Q: What does HSE06 give for RhNbGe in No. 216?
A: The computed bandgap energy is 1.37 eV.

Q: What does HSE06 give for K3H2F in No. 71 (P = 3 GPa)?
A: The computed bandgap energy is 5.09 eV.

Q: What does PBEsol give for IrRuZrSi2 in No. 119?
A: The computed bandgap energy is 0.00 eV.

Q: What does HSE06 give for Sn2AuCa3 in No. 123?
A: The computed bandgap energy is 0.00 eV.

Task: estimate the optB88-vdW result for Ta4TiZr3Si4 in No. 107.
Answer: computed bandgap energy 0.00 eV

Task: estimate the PBEsol result for Li2HfN2 in P-3m1.
Answer: computed bandgap energy 1.86 eV

Task: estimate the HSE06 result for Zn2CdMg2Se5 in No. 160.
Answer: computed bandgap energy 2.28 eV

Task: estimate the HSE06+D3(BJ) result for CuC2P3 in No. 63 (remark: doubtful: it relaxed to a cell whose proportions differ from the given one's by over 8%).
Answer: computed bandgap energy 0.00 eV

Q: What does PBEsol give for Ga6PAs3Sb2 in No. 115 (at the lattice parameters of In6PAs3Sb2)?
A: The computed bandgap energy is 0.00 eV.

Q: What does r2SCAN give for Sc3Te2S2 in No. 12?
A: The computed bandgap energy is 0.00 eV.

Q: What does r2SCAN give for CuNi3Si2 in No. 191?
A: The computed bandgap energy is 0.00 eV.

Task: estimate the r²SCAN-L result for Cu5Ge in No. 155 (biaxially strained by +2.4% in the (0001) plane, cell otherwise fixed).
Answer: computed bandgap energy 0.00 eV

Task: estimate the SCAN result for zinc-blende manganese telluride.
Answer: computed bandgap energy 0.48 eV
In the lab, MnTe (zincblende, F-43m) shows a band gap of 3.2 eV (film).

Task: estimate the HSE06 result for Ag2In in C2/c.
Answer: computed bandgap energy 0.00 eV

Task: estimate the PBEsol result for NbMo4Si in Amm2 (+2% uniaxial strain along [001]).
Answer: computed bandgap energy 0.00 eV

Task: estimate the LDA result for CdMg2P2 in No. 156 (at the lattice parameters of Mg2ZnP2).
Answer: computed bandgap energy 0.78 eV

Task: estimate the PBEsol0 result for orthorhombic lanthanum indate.
Answer: computed bandgap energy 4.95 eV

Task: estimate the DD-RSH-CAM result for BiGaF6 in R-3.
Answer: computed bandgap energy 9.17 eV

Task: estimate the r²SCAN+D3(BJ) result for SnGaAlMgAs4 in No. 82.
Answer: computed bandgap energy 1.22 eV

Task: estimate the HSEsol result for In2Ni9Sb in No. 164.
Answer: computed bandgap energy 0.00 eV

Task: estimate the WC result for WSi5C6 in No. 156.
Answer: computed bandgap energy 0.00 eV

Q: What does r2SCAN give for SnCu4SiS6 in No. 8?
A: The computed bandgap energy is 0.55 eV.
Measurements on Cu2Sn0.5Si0.5S3 (alloy, Cc) find a band gap of 1.4 eV.

Task: estimate the HISS result for CaCo2SiGa in No. 107 (at the lattice parameters of CaCo2SiSb).
Answer: computed bandgap energy 0.00 eV

Q: What does optB86b-vdW give for Ti2VSi2 in P4/mbm (-1% uniaxial strain along [110])?
A: The computed bandgap energy is 0.00 eV.

Q: What does HSE06 give for AgAlTe2 (silver aluminum telluride) in No. 31 (under biaxial strain of -1.6% in the (100) plane)?
A: The computed bandgap energy is 0.69 eV.
In experiments on unstrained AgAlTe2 (chalcopyrite, I-42d), the band gap is 2.27 eV (300 K).

Q: What does r²SCAN+D3(BJ) give for SnH4 (stannane) in No. 15 (P = 2 GPa)?
A: The computed bandgap energy is 4.39 eV.

Q: What does HSE06 give for chalcopyrite-type zinc tin antimonide (biaxially strained by +3.6% in the (001) plane, cell otherwise fixed)?
A: The computed bandgap energy is 0.00 eV.
When unstrained ZnSnSb2 (I-42d) is measured, the band gap is 0.4 eV.

Task: estimate the CAM-B3LYP result for B7N5P2 in No. 119 (P = 10 GPa) (remark: doubtful: the k-mesh, or the interpolation on it, may be too coarse).
Answer: computed bandgap energy 6.87 eV

Q: What does HSE06 give for RbCdSbCl6 in P312?
A: The computed bandgap energy is 4.35 eV.

Q: What does HSEsol give for WV4Ti in No. 216 (under biaxial strain of -1% in the (001) plane)?
A: The computed bandgap energy is 0.00 eV.

Q: What does r2SCAN give for AlGaScN3 in No. 156 (ε_[1-100] = +1%, uniaxial)?
A: The computed bandgap energy is 1.73 eV.

Q: What does r²SCAN-L give for SbAsN6 in No. 146?
A: The computed bandgap energy is 1.08 eV.